Simulation summary

- hcp yttrium: vdW-DF3-opt2 local spin moment on Y 0.00 μ_B
- Ba3Sr2Ti5O15 (space group C2/m): vdW-DF3-opt2 E_f -3.4 eV atom⁻¹
- BaB6 (space group Pm-3m), on the r2SCAN structure: HISS calculated E_g (direct) 0.55 eV
- T′-neodymium copper oxide: PBE+D3 (remark: 4f moments left out) net magnetization 0.0 μ_B/atom
- CdS4Sc2 (space group Fd-3m, cubic): GGA-PBE cell volume per atom 23 Å3/atom
- A15 V3Si (space group Pm-3n): LAK (remark: in its own antiferromagnetic order) net magnetization 0.0 μ_B/atom
- α-Mg3Bi2 (space group P-3m1): HSE06+D3 effective isotropic shear modulus μ 21.3 GPa, Young's modulus of a randomly oriented polycrystal 55.5 GPa, isotropic Poisson ratio ν 0.306, elastic stiffness coefficient c11 78.2 GPa, elastic stiffness coefficient c12 41.4 GPa, elastic stiffness coefficient c13 25.5 GPa; vs experiment: shear modulus = 13.4 GPa (resonant ultrasound spectroscopy), Young's modulus = 36 GPa (by resonant ultrasound spectroscopy)
- BeTe (beryllium telluride) (space group F-43m, cubic): GGA-PBE compression modulus 56 GPa; vs experiment: bulk modulus = 66.8 GPa
- LiGaSe2 (lithium selenogallate) (space group Pna21, orthorhombic): GGA-PBE E_f -0.9 eV atom⁻¹
- nine-layer rhombohedral barium ruthenium trioxide: r2SCAN+rVV10 lattice parameter a 5.741 Å, lattice constant c 21.471 Å; vs experiment: a = 5.748, c = 21.578 Å (9-layer polytype, synchrotron X-ray powder diffraction)
- C40 niobium disilicide (space group P6222, hexagonal): GGA-PBEsol cell volume per atom 14 Å3/atom; vs experiment: volume = 14.60 Å³/atom (diffraction)
- half-Heusler HfPdSn: rev-vdW-DF2 lattice parameter a 6.320 Å; vs experiment: a = 6.299 Å (diffraction)
- Cu6La4MnS10 (space group P-1, triclinic): optB86b-vdW lattice parameter a 6.517 Å, lattice parameter b 7.296 Å, lattice constant c 8.794 Å, lattice angle α 83.35 deg, β 74.29 deg, angle between the a and b axes 89.84 deg
- wüstite (ferrous oxide), based on the r²SCAN + U crystal structure: G0W0@r2SCAN+U with spin-orbit coupling calculated band gap 1.9 eV
- CrB-type niobium monoboride: r2SCAN+rVV10 E_f -0.9 eV atom⁻¹
- alpha-caesium antimony chloride (space group P321, trigonal): HSE06, corrected for spin-orbit coupling calculated band gap 2.8 eV; vs experiment: optical gap = 2.86 eV (single crystal, 295 K, UV-vis absorption edge)
- Rh2S3 (space group Pbcn): GGA-PBE E_f -0.5 eV atom⁻¹; vs experiment: formation enthalpy = -260 kJ/mol, or -0.54 eV/atom (298 K, thermochemical tables)
- B1 calcium sulphide: r2SCAN+D3 (remark: of the electrons alone, at long wavelengths) RI 2.15, Δn 0.000
- anti-CdCl2-type yttrium hypocarbide: PBE0 E_f -0.4 eV atom⁻¹
- CdI2-type magnesium diiodide (space group P-3m1, trigonal): GGA-PBEsol cell volume per atom 35 Å3/atom; vs experiment: volume = 34.18 Å³/atom (150 K, diffraction)
- vacancy-ordered double perovskite cesium tin(IV) bromide, based on the r²SCAN-rVV10 crystal structure: evGW0 calculated band gap 3.9 eV
- BaFe12O19 (space group P63/mmc): HSE06+D3 (remark: D3 may have made this false) calculated E_g (direct) 3.09 eV
- LuCo3B2 (space group P6/mmm): r2SCAN+D3 cell volume per atom 10 Å3/atom; vs experiment: volume = 10.77 Å³/atom (diffraction)
- monoclinic arsenic(III) telluride: vdW-DF2 elastic stiffness coefficient c33 27.7 GPa, elastic stiffness coefficient c44 18.6 GPa, elastic stiffness coefficient c66 5.2 GPa